DFT results

We ran r2SCAN on AuCuSn2 (Pnnm) and found that its volume is 20.9 Å^3/atom. We ran PBEsol on HfNi$_2$Si$_2$ (I4/mmm) ((100)-plane biaxial strain: +1%) and found that its volume is 13.3 Å^3/atom. When Rb₂AgInCl₆ double perovskite ((001)-plane biaxial strain: -1%) is calculated with PET-OMat-S+D3(BJ) (machine-learned potential), the volume is 27.8 Å^3/atom. We ran PBE+U on GdAu$_3$Al$_7$ (R$\bar{3}$c) and found that its unit cell dimension a is 8.114 angstrom and its unit-cell parameter c is 21.16 angstrom. In experiments on it, a = 8.038 Å (single crystal, 295 K, single-crystal X-ray diffraction). When AgCuCl2 (P3m1) (+3.6% biaxial strain in the (0001) plane, other dimensions held) is calculated with AM05, the wavenumber of the lowest-lying optical phonon at the Brillouin zone centre (negative if imaginary) is 25.52 cm^-1. When zinc-blende CdS ((110)-plane biaxial strain: +0.75%) is calculated with PBEsol, the mass density is 4.800 g cm⁻³, the mean nearest-neighbour (NN) spacing is 2.531 angstrom, the d$_{min}$(Cd–first shell) is 2.531 angstrom, the longest Cd bond length in the first coordination shell is 2.534 angstrom and the out-of-plane strain ε$_⊥$ for the (110) orientation is -0.759 %. As measured, unstrained CdS (cubic, F-43m) has a density of 4.82 g/cm³. We ran PBEsol on ordered Ga$_{0.25}$Al$_{0.75}$Sb (Amm2) and found that its G$_H$ is 29.37 GPa, its modulus of elasticity (Hill average) is 74.46 GPa, its ν$_{VRH}$ is 0.268, its Vickers hardness (empirical model) is 4.434 GPa and its longitudinal sound velocity v$_l$ (polycrystalline) is 4.517 km s⁻¹. We ran GW (G₀W₀@PBE) on CsCl-type CsBr (Pm-3m) and found that its theoretical band gap is 6.37 eV. Experimentally, it has a band gap of 7.3 eV. We ran PBE0 on cuprite (Cu$_2$O) ((111)-plane biaxial strain: +1%) and found that its theoretical E$_g$^dir is 2.712 eV. In experiments on unstrained Cu2O (Pn-3m), the band gap is 2.0 eV (0 K). We ran WC on WO$_3$ (Pm$\bar{3}$m) (remark: doubtful: it includes the strain energy of another functional's geometry) and found that its energy difference ΔE with respect to the P4/nmm phase is 21.43 meV/atom. We ran vdW-DF-cx on a freestanding sheet of ordered BaSn$_{0.5}$Ge$_{0.5}$Se$_2$ (remark: doubtful) and found that its ionization potential is 2.79 eV. When gray antimony (Sb) is calculated with PBEsol+D3(BJ) (remark: doubtful), the D(E) averaged from about 0.4 eV below to about 0.4 eV above E$_F$ is 0.226 states/eV per atom. We ran PBEsol on ordered Zn$_{0.5}$Cd$_{0.5}$In$_2$Se$_4$ (C2) ([001] axis strained uniaxially by -1%) and found that its m$_e$* is 0.10 mₑ. When Nb7WCN5 (Amm2) is calculated with PBE, the unit cell dimension a is 6.234 angstrom, the length of lattice vector b is 6.175 angstrom, the unit-cell parameter c is 8.672 angstrom, the mass density is 9.115 g cm⁻³ and the mean nearest-neighbour (NN) spacing is 2.160 angstrom. When Na$_4$Ca$_2$CS$_2$ (P4/mmm) is calculated with PET-OMat-S (machine-learned potential) (remark: without LO-TO splitting), the highest Γ-point phonon frequency is 351 cm^-1. We ran PBE+D3(BJ) on HgGaSeTe (P$\bar{6}$m2) and found that its E$_f$ is -0.17 eV/atom. We ran PET-MAD-S 1.6 (machine-learned potential) on Ti$_4$Mo$_2$CN (P$\bar{3}$m1) and found that its volume is 13.3 Å^3/atom. We ran PBEsol on theta-Al$_2$O$_3$ ([001] axis strained uniaxially by -2%) and found that its volume is 9.4 Å^3/atom. As measured, unstrained Al2O3 (C2/m) has a volume of 9.37 Å³/atom (diffraction). We ran HSE06@PBE on ordered Sn$_{0.125}$Ge$_{0.125}$Si$_{0.75}$O$_2$ (C2) ((010)-plane biaxial strain: +2%) and found that its theoretical band gap is 5.83 eV. When ordered MgSe$_{0.75}$S$_{1.25}$ (P1) is calculated with r2SCAN (remark: doubtful), the m$_h$* (harmonic average over directions) is 0.465 mₑ. We ran PBE+U on AgCdVO$_4$ (Pnma) and found that its unit cell dimension a is 10.06 angstrom, its length of lattice vector b is 7.072 angstrom and its unit-cell parameter c is 5.536 angstrom. In the lab, it shows a = 9.786, b = 6.994, c = 5.439 Å (diffraction, on the paper's own axes). When Cr$_4$MnFeB$_4$ (P4/m) is calculated with WC, the net magnetization is 0.29 Bohr magnetons per atom. We ran MACE-MPA-0 (machine-learned potential) on AlIn$_5$As$_6$ (Cm) ([010] axis strained uniaxially by -2%) and found that its volume is 28.3 Å^3/atom. We ran PET-OMAD-S (machine-learned potential) on a freestanding sheet of WRe$_2$S$_3$Se$_3$ (in-plane ε$_{xx}$ = ε$_{yy}$ = -1%) and found that its energy difference ΔE with respect to the unstrained lattice is 3.016 meV/atom and its mean in-plane 2D stress (positive = tensile) is -1.663 N/m. When cubic BAs (F-43m) is calculated with HSE06+D3(BJ), the theoretical E$_g$^dir is 4.098 eV. In the lab, it shows a smallest direct gap of 4.12 eV (zinc blende, 300 K, spectroscopic ellipsometry). We ran PBE on FeNiTi$_2$O$_6$ (R3) (+2% (0001) biaxial strain, out-of-plane dimension fixed) and found that its net magnetization is 0.60 Bohr magnetons per atom. We ran LDA on TiMoSe$_4$ (P$\bar{6}$m2) ([0001] axis strained uniaxially by -1.5%) and found that its D(E) averaged from about 0.2 eV below to about 0.2 eV above E$_F$ is 0.240 states/eV per atom. When η-Hf$_3$N$_2$ (R$\bar{3}$m) is calculated with PBEsol, the D(E) averaged from about 0.2 eV below to about 0.2 eV above E$_F$ is 0.341 states/eV per atom. We ran HSE06@PBE on In2GaAlO6 (P-6m2) (+1.6% uniaxial strain along [0001]) and found that its theoretical E$_g$^dir is 3.382 eV. When Ba$_2$Rh$_2$N$_3$F$_3$ (Fmm2) is calculated with PBE, the volume is 19.1 Å^3/atom. We ran HSE06 on a freestanding sheet of GeSe (in-plane ε$_{xx}$ = ε$_{yy}$ = +0.75%) and found that its EA is 3.32 eV. When Al$_3$PAs$_2$ (Imm2) is calculated with SevenNet-0 (machine-learned potential), the G$_H$ is 37.02 GPa, the modulus of elasticity (Hill average) is 96.12 GPa, the ν$_{VRH}$ is 0.298, the Vickers hardness (empirical model) is 5.590 GPa, the longitudinal sound velocity v$_l$ (polycrystalline) is 6.332 km s⁻¹ and the S-wave velocity of the polycrystalline material is 3.396 km s⁻¹.